crystal & space group & system & expt. & theory & remark & result \\
\hline
ordered PbSi$_{0.25}$Ge$_{0.75}$ & P3m1, trigonal & - & - & LDA & - & DOS within ~0.2 eV of E$_F$ 0.199 states/eV per atom \\
Hf2MoSb & P4/mmm & - & - & PBEsol & - & DOS within ~0.2 eV of E$_F$ 0.691 states/eV per atom; average electron speed at the Fermi level 4.291 10⁵ m/s; Voigt–Reuss–Hill shear modulus 66.02 GPa; Young's modulus E in the Hill approximation 172.6 GPa; elastic stiffness constant C$_{11}$ 226.6 GPa; elastic stiffness constant C$_{12}$ 123.7 GPa \\
CsCo2P2 & I4/mmm & +1.6% uniaxial strain along [001], other dimensions held & - & GAM & - & DOS within ~0.2 eV of E$_F$ 0.652 states/eV per atom; elastic strain energy 0.986 meV/atom; applied uniaxial stress (σ > 0 for tension) 1.148 GPa \\
In$_4$BN$_4$Sb & R3m, rhombohedral & under 3 GPa & - & PBEsol & doubtful & DOS within ~0.2 eV of E$_F$ 0.130 states/eV per atom \\
cubic CsHgCl$_3$ & Pm$\bar{3}$m, cubic & - & - & PBEsol+SOC & - & DOS within ~0.2 eV of E$_F$ 0.136 states/eV per atom \\
Ru$_2$CoCu & R$\bar{3}$m, rhombohedral & - & - & HISS & - & DOS within ~0.2 eV of E$_F$ 0.412 states/eV per atom; spin polarisation of the electronic states near the Fermi level -31.16 %; largest on-site spin moment 2.094 Bohr magnetons \\
Ta$_3$Mo & Fm$\bar{3}$m, cubic & - & - & rev-vdW-DF2 & - & DOS within ~0.2 eV of E$_F$ 1.061 states/eV per atom; average electron speed at the Fermi level 6.107 10⁵ m/s \\
Nb$_2$TaMo & Fm$\bar{3}$m, cubic & - & - & optB88-vdW & - & DOS within ~0.2 eV of E$_F$ 1.102 states/eV per atom; average electron speed at the Fermi level 5.786 10⁵ m/s \\
La$_2$Sc$_3$P$_4$As & Imm2, orthorhombic & (010) in-plane biaxial strain of +2.4% & - & MN15-L & - & DOS within ~0.2 eV of E$_F$ 0.069 states/eV per atom \\
Co7Al & Fm-3m & +1.5% uniaxial strain along [001] & - & LDA & - & DOS within ~0.2 eV of E$_F$ 1.523 states/eV per atom; spin polarisation of the electronic states near the Fermi level -35.35 %; largest on-site spin moment 1.299 Bohr magnetons; applied uniaxial stress (σ > 0 for tension) 2.558 GPa \\
Ta$_2$VSi$_2$Ge & Cmmm, orthorhombic & - & - & r2SCAN & - & DOS within ~0.2 eV of E$_F$ 0.494 states/eV per atom; Drude plasma energy ħω_p averaged over directions 6.130 eV; directionally averaged resistivity–mean free path product 9.264 10⁻¹⁶ Ω m² \\
cubic lanthanum dihydride & - & - & LaH2 (Fm-3m): plasma energy = 3.88 eV (film, ellipsometry) & PBEsol & - & DOS within ~0.2 eV of E$_F$ 0.319 states/eV per atom; average electron speed at the Fermi level 5.062 10⁵ m/s; Drude plasma energy ħω_p averaged over directions 3.938 eV; directionally averaged resistivity–mean free path product 16.77 10⁻¹⁶ Ω m² \\
Y$_2$Ni$_2$Sn & Immm, orthorhombic & - & - & r2SCAN+rVV10 & - & DOS within ~0.2 eV of E$_F$ 0.664 states/eV per atom \\
iron(II) sulfide (FeS) & P4/nmm, tetragonal & uniaxial [100] strain of +1% & - & HISS & - & DOS within ~0.2 eV of E$_F$ 0.298 states/eV per atom; average electron speed at the Fermi level 4.816 10⁵ m/s \\
zirconium trialuminide (Al$_3$Zr) & P4/mmm, tetragonal & - & - & r2SCAN & - & DOS within ~0.2 eV of E$_F$ 0.688 states/eV per atom; average electron speed at the Fermi level 4.509 10⁵ m/s \\
Sc2S & P4/nmm & +1.5% biaxial strain in the (100) plane & - & vdW-DF2 & - & DOS within ~0.2 eV of E$_F$ 0.858 states/eV per atom; elastic strain energy 3.200 meV/atom; mean in-plane stress σ$_∥$ (positive = tensile) 1.443 GPa \\
HgSn$_3$Te$_3$Se & Amm2, orthorhombic & same cell size and shape as PbSn$_3$Te$_3$Se & - & WC & - & DOS within ~0.2 eV of E$_F$ 0.093 states/eV per atom \\
Ir$_2$PdCd$_3$ & Cmmm, orthorhombic & - & - & r2SCAN+rVV10 & - & DOS within ~0.2 eV of E$_F$ 0.478 states/eV per atom \\
TiRh5 & Cmmm & - & - & BEEF-vdW & - & DOS within ~0.2 eV of E$_F$ 1.143 states/eV per atom \\
KTlSi & P-6m2 & - & - & PBEsol+D3(BJ) & - & DOS within ~0.2 eV of E$_F$ 0.145 states/eV per atom \\
manganese aluminum (MnAl) & P4/mmm, tetragonal & under 5 GPa & MnAl (τ, P4/mmm) at ambient pressure: ordered moment = 1.94 μB (for Mn) & BEEF-vdW & - & DOS within ~0.2 eV of E$_F$ 0.974 states/eV per atom; average electron speed at the Fermi level 2.697 10⁵ m/s; spin polarisation of the electronic states near the Fermi level -80.78 %; largest on-site spin moment 1.863 Bohr magnetons \\
2H-NbS2 & P63/mmc & +6.75% shear strain between [1-100] and [0001] & - & MS1 & - & DOS within ~0.2 eV of E$_F$ 0.888 states/eV per atom \\
CoPdNi$_4$ & Cmmm, orthorhombic & (001) in-plane biaxial strain of +1.5% & - & HISS & doubtful: the cell isn't fully relaxed & DOS within ~0.2 eV of E$_F$ 0.254 states/eV per atom; spin polarisation of the electronic states near the Fermi level -21.31 %; largest on-site spin moment 2.078 Bohr magnetons; elastic strain energy 20.95 meV/atom; mean in-plane stress σ$_∥$ (positive = tensile) 1.965 GPa \\
antiperovskite La$_3$InO & - & under 0.5 GPa & - & PBEsol & - & DOS within ~0.2 eV of E$_F$ 0.617 states/eV per atom \\